{"compound": "tetragonal AlZn₂La₃", "space_group": "P4/mmm", "method": "r2SCAN", "density of states within about 0.4 eV of the Fermi level [states/eV per atom]": 0.857, "highest zone-centre vibration of the computed cell [cm⁻¹]": 221.5}
{"compound": "K2LiAlH6", "space_group": "Fm-3m", "system": "+1.6% biaxial strain in the (001) plane, other dimensions held", "method": "r2SCAN+D3(BJ)-ATM", "static dielectric constant": 9.2}
{"compound": "rhombohedral tin ditelluride (SnTe₂)", "space_group": "R-3m", "method": "SG4", "density of states within about 0.2 eV of the Fermi level [states/eV per atom]": 0.659, "mean Fermi velocity [10⁵ m/s]": 5.015}
{"compound": "NbRh", "space_group": "P4/mmm", "method": "MS2", "volume [Å³/atom]": 15.5, "measured": "volume = 15.38 Å³/atom (diffraction)"}
{"compound": "orthorhombic CuLi₄NI₂", "space_group": "Immm", "method": "rev-vdW-DF2", "remark": "without LO-TO splitting", "highest zone-center phonon frequency [cm-1]": 625}
{"compound": "tetragonal BiSO", "space_group": "I4/mmm", "method": "SG4", "remark": "doubtful: the gap is so narrow that the bands may be inverted", "mean electron effective mass [m_e]": 0.33}
{"compound": "HgZnSe2", "space_group": "Pmn21", "method": "HSE06", "mean electron effective mass [m_e]": 0.07}
{"compound": "tetragonal CdMgGe₂P₄", "space_group": "I-4", "method": "PBEsol", "bulk modulus [GPa]": 71}
{"compound": "orthorhombic Pt₆FeMn₂Mg₃", "space_group": "Cmmm", "method": "r2SCAN", "remark": "not the ground state", "density of states within about 0.4 eV of the Fermi level [states/eV per atom]": 0.334, "spin polarisation near the Fermi level [%]": -30.70, "highest zone-centre vibration of the computed cell [cm⁻¹]": 317.5, "largest spin moment on one atom [μB]": 4.126, "energy of mixing from MgFePt2 and MgMnPt2 in the P4/mmm structure [meV/atom]": 2.664}
{"compound": "tetragonal iron disilicide", "system": "ε = +2% along [001], all other strain components zero", "method": "rVV10", "density of states within about 0.2 eV of the Fermi level [states/eV per atom]": 0.449, "mean Fermi velocity [10⁵ m/s]": 2.408, "energy relative to the unstrained cell [meV/atom]": 6.408, "uniaxial stress, positive in tension [GPa]": 7.958}
{"compound": "monoclinic Cu₃K₂RbCl₆", "space_group": "C2/m", "method": "PBEsol", "remark": "doubtful", "hole mass (harmonic mean over directions) [m_e]": 3.752}
{"compound": "rhombohedral Bi₂Sr₃Se₆", "space_group": "R-3m", "method": "vdW-DF-cx", "remark": "doubtful: it includes the strain energy of another functional's geometry", "formation energy [eV/atom]": -1.31}
{"compound": "L12 trinickel aluminide", "system": "under biaxial strain of +3.6% in the (110) plane, other dimensions fixed", "method": "r2SCAN", "density of states within about 0.2 eV of the Fermi level [states/eV per atom]": 0.592, "mean Fermi velocity [10⁵ m/s]": 2.980, "spin polarisation near the Fermi level [%]": -61.79, "largest spin moment on one atom [μB]": 0.372, "energy relative to the unstrained cell [meV/atom]": 39.23, "mean in-plane stress, positive in tension [GPa]": 14.52, "measured": "unstrained Ni3Al (cubic Cu3Au type (L1_2), Pm-3m): ordered moment = 0.075 μB (for Ni, magnetisation)"}
{"compound": "trigonal Ti₃Sc₂N₄", "space_group": "P-3m1", "method": "BEEF-vdW", "formation energy [eV/atom]": -1.60}
{"compound": "trigonal Ti₂WTaS₈", "space_group": "P3m1", "method": "r2SCAN+rVV10", "density of states within about 0.4 eV of the Fermi level [states/eV per atom]": 0.365}
{"compound": "tetragonal ordered Al₀.₅Ga₀.₅Sb", "space_group": "P-4m2", "method": "PBEsol", "highest zone-centre vibration of the computed cell [cm⁻¹]": 324.9, "energy of mixing from GaSb and AlSb in the F-43m structure [meV/atom]": 4.020}
{"compound": "tetragonal InAu₃", "space_group": "I4/mmm", "method": "optB88-vdW", "volume [Å³/atom]": 19.0, "measured": "InAu3 (Pmmn): volume = 17.98 Å³/atom (diffraction)"}
{"compound": "hexagonal In₃Ti₄", "space_group": "P6/mmm", "method": "PET-MAD-S 1.6 (machine-learned potential)", "volume [Å³/atom]": 18.8}
{"compound": "cubic ZnInZr₆", "space_group": "Pm-3", "method": "rev-vdW-DF2", "density of states within about 0.2 eV of the Fermi level [states/eV per atom]": 0.664}
{"compound": "trigonal MgGeTeO₆", "space_group": "P312", "method": "r2SCAN", "remark": "without LO-TO splitting", "highest zone-center phonon frequency [cm-1]": 715}
{"compound": "orthorhombic InSc₃O", "space_group": "Pmmm", "method": "r2SCAN", "density of states within about 0.2 eV of the Fermi level [states/eV per atom]": 0.548, "Drude plasma energy (mean over directions) [eV]": 3.213, "resistivity times mean free path, ρλ (mean over directions) [10⁻¹⁶ Ω m²]": 18.30}
{"compound": "monoclinic BiAlSe₂", "space_group": "C2/c", "method": "PBEsol", "density of states within about 0.4 eV of the Fermi level [states/eV per atom]": 0.136, "shear modulus (Hill average) [GPa]": 20.99, "Young's modulus (Hill average) [GPa]": 56.72, "highest zone-centre vibration of the computed cell [cm⁻¹]": 364.0, "Poisson's ratio (Hill average)": 0.351, "longitudinal speed of sound in a polycrystal [km/s]": 3.715}
{"compound": "tetragonal CoCu₂SiSe₄", "space_group": "I-42m", "method": "PBEsol", "volume [Å³/atom]": 20.0}
{"compound": "WIr3", "space_group": "Pm-3m", "method": "r2SCAN", "lowest optical phonon at the zone centre (negative if imaginary) [cm⁻¹]": 103.4}